SevenNet-l3i5 (machine-learned potential) gives L12 zirconium trialuminide a shear modulus (Hill average) of 27.15 GPa, a Young's modulus (Hill average) of 74.81 GPa, an elastic constant C11 of 137.7 GPa, an elastic constant C12 of 84.08 GPa, an elastic constant C44 of 27.37 GPa and a Poisson's ratio (Hill average) of 0.378. Experimentally, ZrAl3 (I4/mmm) has a Poisson's ratio of 0.19 (single crystal). Experimentally, ZrAl3 (phase not stated) has a Young's modulus of 196 GPa (phase of the measured sample not explicitly stated).
MACE-MPA-0 (machine-learned potential) gives tetragonal RhPt5Ni4 (P4/mmm, tetragonal) a shear modulus (Hill average) of 87.07 GPa, a Young's modulus (Hill average) of 231.6 GPa, an elastic constant C11 of 361.8 GPa, an elastic constant C12 of 143.8 GPa, an elastic constant C13 of 188.5 GPa and an elastic constant C33 of 282.2 GPa.
PET-OMat-S (machine-learned potential) predicts that Ru2NiAl2 (I4mm) has a shear modulus (Hill average) of 85.47 GPa, a Young's modulus (Hill average) of 223.3 GPa, an elastic constant C11 of 255.4 GPa, an elastic constant C12 of 154.6 GPa, an elastic constant C13 of 162.4 GPa and an elastic constant C33 of 262.1 GPa.
PBEsol gives triclinic Cd2Zn3Te2O3 (P1, triclinic) a shear modulus (Hill average) of 17.36 GPa, a Young's modulus (Hill average) of 48.54 GPa, a Poisson's ratio (Hill average) of 0.398, a longitudinal speed of sound in a polycrystal of 3.963 km/s, a transverse speed of sound in a polycrystal of 1.629 km/s and an elastic Debye temperature of 207.9 K.
PET-MAD-S 1.6 (machine-learned potential) predicts that rhombohedral RbMg2Zn2Bi3 (R-3m, rhombohedral) has a shear modulus (Hill average) of 18.24 GPa, a Young's modulus (Hill average) of 44.96 GPa, an elastic constant C11 of 63.49 GPa, an elastic constant C12 of 17.07 GPa, an elastic constant C13 of 12.34 GPa and an elastic constant C33 of 45.56 GPa.
SevenNet-0 (machine-learned potential) predicts that TiWCoCu (Pm) (remark: doubtful: it relaxed to a cell whose proportions differ from the given one's by over 8%) has a shear modulus (Hill average) of 46.04 GPa, a Young's modulus (Hill average) of 129.3 GPa, a Poisson's ratio (Hill average) of 0.405, a longitudinal speed of sound in a polycrystal of 5.154 km/s, a transverse speed of sound in a polycrystal of 2.064 km/s and an elastic Debye temperature of 291.6 K.
rVV10 gives triclinic C12H4N2Se2 (P-1, triclinic) a shear modulus (Hill average) of 4.11 GPa, a Young's modulus (Hill average) of 11.16 GPa and a Poisson's ratio (Hill average) of 0.356.
PET-OMat-S (machine-learned potential) predicts that orthorhombic CaYSe2 (Imma, orthorhombic) has a shear modulus (Hill average) of 35.87 GPa, a Young's modulus (Hill average) of 89.71 GPa, a highest zone-centre vibration of the computed cell of 215.2 cm⁻¹, an energy relative to the P4/mmm order of -2.967 meV/atom, a Poisson's ratio (Hill average) of 0.250 and a longitudinal speed of sound in a polycrystal of 4.748 km/s.
PET-MAD-S 1.6 (machine-learned potential) gives monoclinic Be2Ge2P3As (C2, monoclinic) a shear modulus (Hill average) of 59.43 GPa, a Young's modulus (Hill average) of 142.6 GPa, a Poisson's ratio (Hill average) of 0.200, a longitudinal speed of sound in a polycrystal of 6.465 km/s, a transverse speed of sound in a polycrystal of 3.960 km/s and an elastic Debye temperature of 495.4 K.
SevenNet-l3i5 (machine-learned potential) predicts that cubic Hf4Ta4MnFe7 (P-43m, cubic) has a shear modulus (Hill average) of 30.00 GPa, a Young's modulus (Hill average) of 85.61 GPa, an elastic constant C11 of 265.7 GPa, an elastic constant C12 of 160.0 GPa, an elastic constant C44 of 20.14 GPa and a Poisson's ratio (Hill average) of 0.427.
PET-MAD-S 1.6+D3(BJ) (machine-learned potential) gives rhombohedral CaBi2S4 (R-3m, rhombohedral) a shear modulus (Hill average) of 25.08 GPa, a Young's modulus (Hill average) of 62.09 GPa, an elastic constant C11 of 92.80 GPa, an elastic constant C12 of 23.10 GPa, an elastic constant C13 of 22.26 GPa and an elastic constant C33 of 49.64 GPa.
PET-OMat-S (machine-learned potential) predicts that monoclinic Zr7Mn2 (C2/m, monoclinic) has a shear modulus (Hill average) of 34.61 GPa, a Young's modulus (Hill average) of 93.22 GPa, a Poisson's ratio (Hill average) of 0.347, a longitudinal speed of sound in a polycrystal of 4.638 km/s, a transverse speed of sound in a polycrystal of 2.246 km/s and an elastic Debye temperature of 276.3 K.